Computed values

[HSE] cubic perovskite strontium ferrate(IV), +1.5% biaxial strain in the (110) plane: minimum optical phonon frequency ω_min at the Γ point (imaginary modes negative) = 142.0 cm^-1
[r2SCAN+D3(BJ)] SeTe2 (P1), +0.5% biaxial strain in the (001) plane: average volume per atom = 32 Å3/atom
[GW (G0W0 from r2SCAN)] indium gallium zinc oxide (No. 160), +1.5% shear strain between [0001] and [11-20]: calculated energy band gap = 3.1 eV [experimental value: unstrained InGaZnO4 (R-3m): band gap 3.5 eV (single crystal)]
[DFT-LDA] Ti4SnGeAs2Te4 (I-42m), at 4.5 GPa: average volume per atom = 19 Å3/atom
[HSE] C2InPTa4 (No. 187): minimum optical phonon frequency ω_min at the Γ point (imaginary modes negative) = 76.09 cm^-1
[GGA-PBEsol] Al3Hf2Mn2 (No. 191) (remark: not the ground state): bulk modulus K = 108 GPa
[GGA-PBEsol] Cd5HgTe6 (No. 156) (remark: doubtful: the gap is so narrow that the bands may be inverted): hole conductivity effective mass (directional harmonic mean) = 0.094 m0
[r²SCAN] ordered Sr2Zn0.5Mg0.5 (No. 123): average volume per atom = 40 Å3/atom
[GGA-PBEsol] CuO (P42/mmc): average volume per atom = 11 Å3/atom [experimental value: CuO (C2/c): volume 10.13 Å³/atom (diffraction)]
[r2SCAN+rVV10] F6FeSn (No. 148): average volume per atom = 13 Å3/atom [experimental value: volume 14.09 Å³/atom (diffraction)]
[r2SCAN-L] BaBiK (No. 216): calculated smallest direct gap = 1.413 eV
[GFN1-xTB (tight binding)] CGe6Si (No. 160), +1% uniaxial strain along [0001], other dimensions held: DOS near E_F (about ±0.2 eV) = 0.128 states/eV per atom, ΔE vs. the undeformed cell = 1.014 meV per atom, σ (uniaxial, tension positive) = 1.516 GPa
[GGA-PBEsol] O8P2SnSr (No. 12): θ_D from elastic constants = 453.2 K
[GGA-PBEsol] AgLi2Sn (No. 225), on the lattice of Rh2AgSn: calculated energy band gap = 0.0 eV
[GGA-PBEsol] BaSrLaTaO6 (R3): average high-frequency dielectric constant = 4.596, zero-frequency electronic refractive index (directional average) = 2.144, double refraction (n_e − n_o) = -0.032
[r²SCAN] As3B4Bi3In2 (No. 156): average volume per atom = 22 Å3/atom